Simulation summary

Within DFT (r2SCAN), Ni2Ge (space group P63/mmc) is found to have an atomic volume of 12 Å³ per atom. Within DFT-PBE, PbCu$_2$O$_2$ (space group I4$_1$/amd) is found to have an atomic volume of 16 Å³ per atom. When PbCu2O2 (C2/c) is measured, the volume is 15.08 Å³/atom (diffraction). ScInN$_2$ (space group R$\bar{3}$m) (at a pressure of 4 GPa) was studied in DFT-PBEsol, where its lowest optical phonon frequency at Γ (imaginary shown as negative) equals 141.7 cm⁻¹. Cu$_2$InAlO$_4$ (space group C2/m) (under biaxial strain of -0.5% in the (001) plane) was studied in DFT-PBEsol, where its electron band mass equals 0.53 m_e. LiBiO$_3$ (space group R3c) (constrained to the LiNbO$_3$ lattice) was studied in DFT (LDA), where its calculated band-gap energy equals 0.9 eV. As measured, unstrained LiBiO3 (Pccn) has an optical gap of 1.8 eV (diffuse reflectance). T-La2CuO4 (space group I4/mmm) was studied in MACE-MPA-0 (machine-learned potential), where its atomic volume equals 15 Å³ per atom. Measurements on La2CuO4 (Cmce) find a volume of 13.58 Å³/atom (diffraction). MgAl2O4 (space group R3m) (-1% biaxial strain in the (0001) plane) was studied in DFT-PBE, where its lowest optical phonon frequency at Γ (imaginary shown as negative) equals 222.2 cm⁻¹, its one-third of the trace of the high-frequency dielectric tensor equals 3.118, its n$_{avg}$ (long-wavelength limit, mean over directions) equals 1.766 and its birefringence (n$_e$ − n$_o$) equals 0.001. Experiment gives unstrained MgAl2O4 (Fd-3m) an electronic permittivity of 3 (square of refractive index). Experiment gives unstrained MgAl2O4 (spinel, Fd-3m) a refractive index of 1.719 (ceramic, at 546 nm). A two-dimensional (2D) nanosheet of WTeSe (biaxially strained in plane by +0.75%) was studied in HSE03, where its EA equals 3.4 eV.